Calculated properties

| Formula | Symmetry | Case | Functional | Remark | Result | experiment |
|---|---|---|---|---|---|---|
| orthorhombic GaRu<sub>3</sub>NbTi | Amm2 | +1.5% uniaxial strain along [001] | vdW-DF2 | - | volume 15.9 Å³ per atom | - |
| monoclinic Al<sub>8</sub>P<sub>5</sub>Sb<sub>3</sub> | Pm | - | GGA-PBEsol | - | lowest optical phonon at the zone centre (negative if imaginary) 32.77 cm⁻¹ | - |
| orthorhombic Nb | Fddd | +0.75% biaxial strain in the (010) plane | MGGAC | - | density of states within about 0.2 eV of the Fermi level 1.047 states/eV per atom; mean Fermi velocity 5.749 10⁵ m/s | - |
| monoclinic GaNb<sub>5</sub> | P2/m | -0.75% uniaxial strain along [100] | r2SCAN+D3(BJ) | - | volume 17.2 Å³ per atom | - |
| LiCa2La3Co3Cu3 | C2 | - | r2SCAN+rVV10 | - | volume 21.2 Å³ per atom | - |
| CdHgO2 | P63/mmc | - | PBEsol+U | without LO-TO splitting | top optical phonon 711 cm⁻¹ | - |
| orthorhombic Zn<sub>2</sub>CdSe<sub>2</sub>Te | Cmc2<sub>1</sub> | - | GGA-PBEsol | - | hole mass (harmonic mean over directions) 0.205 m_e; shear modulus (Hill average) 21.51 GPa; Young's modulus (Hill average) 57.11 GPa; Poisson's ratio (Hill average) 0.328; longitudinal speed of sound in a polycrystal 3.850 km/s | - |
| trigonal Zn<sub>4</sub>HgCdTe<sub>6</sub> | P3m1 | - | GGA-PBEsol | - | energy of formation -0.33 eV per atom | - |
| tetragonal Nb<sub>3</sub>C<sub>2</sub> | P4/mbm | on the lattice of Nb3B2 | optB88-vdW | - | computed band gap 0.00 eV | - |
| Zn2TiSnO6 | R3 | - | PBE0+SOC | - | lowest optical phonon at the zone centre (negative if imaginary) 99.78 cm⁻¹ | - |
| tetragonal ZnMgS<sub>2</sub> | I-42d | +3% uniaxial strain along [110], other dimensions held | r²SCAN | - | lowest optical phonon at the zone centre (negative if imaginary) 104.7 cm⁻¹ | - |
| orthorhombic K<sub>4</sub>FrBr<sub>5</sub> | Immm | +1.2% uniaxial strain along [010] | r²SCAN | - | lowest optical phonon at the zone centre (negative if imaginary) 26.09 cm⁻¹; mean electronic relative permittivity 2.456; long-wavelength refractive index (mean over directions) 1.567 | - |
| tetragonal Mo<sub>2</sub>ScSi<sub>2</sub> | P4/mbm | - | GGA-PBEsol | - | elastic constant C33 337.4 GPa; elastic constant C44 113.9 GPa; Poisson's ratio (Hill average) 0.266; longitudinal speed of sound in a polycrystal 7.047 km/s; transverse speed of sound in a polycrystal 3.979 km/s; elastic Debye temperature 534.1 K | - |
| cubic Te | Pm-3m | at 4.5 GPa | HSE | - | volume 29.5 Å³ per atom | Te (P3121) at ambient pressure: volume = 34.00 Å³/atom (diffraction) |
| rhombohedral F | R-3m | - | BLYP+D3 | - | lowest optical phonon at the zone centre (negative if imaginary) 100.1 cm⁻¹ | - |
| A15 AuTa<sub>3</sub> | - | -0.5% uniaxial strain along [001] | EAM (force field) | - | volume 18.9 Å³ per atom | unstrained AuTa3 (Pm-3n): volume = 17.78 Å³/atom (diffraction) |
| L12 Mn<sub>3</sub>Ge | - | -2% biaxial strain in the (001) plane | GGA-PBEsol | - | volume 11.5 Å³ per atom | - |
| monoclinic Bi<sub>2</sub>HgCdAs<sub>2</sub> | Pm | - | rev-vdW-DF2 | doubtful: it includes the strain energy of another functional's geometry | energy of mixing from HgBiAs and CdBiAs in the P3m1 structure 3.567 meV/atom | - |
| monoclinic AlNH<sub>2</sub> | Cm | on the lattice of GaNH2 | r2SCAN+D4 | - | computed band gap 4.97 eV | - |
| WMoSn | I4/mmm | - | HSE12s | - | density of states within about 0.2 eV of the Fermi level 0.228 states/eV per atom | - |
| CaZn3SeTe3 | R3m | -0.8% biaxial strain in the (0001) plane | PBEsol+D3(BJ) | - | computed band gap 1.23 eV | - |
| naquite (FeSi) | - | +2% biaxial strain in the (001) plane | TASK | - | computed smallest direct gap 0.280 eV | unstrained FeSi (P213): smallest direct gap = 0.08 eV (single crystal, 4.2 K, infrared reflectivity and THz spectroscopy) |
| TiNbNi2Zn2 | P-3m1 | -1% uniaxial strain along [1-100] | GGA-PBEsol | - | density of states within about 0.2 eV of the Fermi level 0.428 states/eV per atom; energy relative to the unstrained cell 1.058 meV/atom; uniaxial stress, positive in tension -2.534 GPa | - |
| tetragonal CuCsC<sub>2</sub> | P4/mmm | - | GGA-PBEsol | - | bulk modulus 30 GPa | - |